DFT results

corundum-type indium sulfide / GGA-PBE / incompressibility 70 GPa; vs lab value: In2S3 (I41/amd): bulk modulus 57 GPa (powder, 300 K, synchrotron X-ray diffraction in a diamond anvil cell)
CrSi<sub>2</sub> (chromium disilicide) in I4/mmm, no. 139 / MACE-MPA-0 (machine-learned potential) / incompressibility 208 GPa; vs lab value: CrSi2 (P6222): bulk modulus 172 GPa (single crystal)
Ga<sub>3</sub>P<sub>2</sub>As in Imm2, no. 44, fixed In<sub>3</sub>P<sub>2</sub>As cell / GGA-PBEsol / incompressibility 21 GPa
dhcp aluminum in P6<sub>3</sub>/mmc, no. 194 / r²SCAN / incompressibility 92 GPa; vs lab value: Al (fcc, Fm-3m): bulk modulus 72 GPa (isothermal)
rock-salt lanthanum antimonide / PBE+D4 / incompressibility 57 GPa; vs lab value: bulk modulus 71.5 GPa
Sc<sub>2</sub>In<sub>3</sub>YN<sub>6</sub> in Cm, no. 8 / PET-OMat-S (machine-learned potential) / incompressibility 161 GPa
HfGeSi<sub>2</sub>O<sub>8</sub> in Cmm2, no. 35 / SevenNet-0+D3(BJ) (machine-learned potential) / incompressibility 252 GPa
HgCd<sub>5</sub>Se<sub>2</sub>Te<sub>4</sub> in P3m1, no. 156 / Stillinger-Weber (force field) / incompressibility 46 GPa
Pb3CdSeTe3 in Pmmm / GGA-PBE / incompressibility 44 GPa
Rb2SnGeBr6 in P4/mmm / PET-OMAD-S+D3(BJ) (machine-learned potential) / incompressibility 25 GPa
SnSiO<sub>4</sub> in Cmmm, no. 65 / MACE-MPA-0 (machine-learned potential) / incompressibility 227 GPa
SrCaBi in I4/mmm, no. 139 / GGA-PBE / incompressibility 26 GPa
Cu3Au-type Pt<sub>3</sub>Zn / LDA / incompressibility 263 GPa
Co<sub>3</sub>Cu in P-3m1, no. 164 / MEAM (force field) / incompressibility 186 GPa
LiBiO<sub>3</sub> (lithium bismuthate) in R-3, no. 148 / revPBE / incompressibility 53 GPa
CuAu-type InGaP<sub>2</sub> / GGA-PBE / incompressibility 67 GPa